Simulation summary

[r2SCAN] Ca2As [R-3m], spin-orbit: if heavy: 300 K resistivity of 8-nm-wide square nanowires from r2SCAN, corrected for spin-orbit interaction where applicable = 144.1 micro-ohm cm
[an optimally tuned hybrid with spin-orbit coupling] tetragonal ZnCN2 [I-42d, No. 122]: calculated E_gap = 6.0 eV [measured: band gap 4.32 eV (indirect gap)]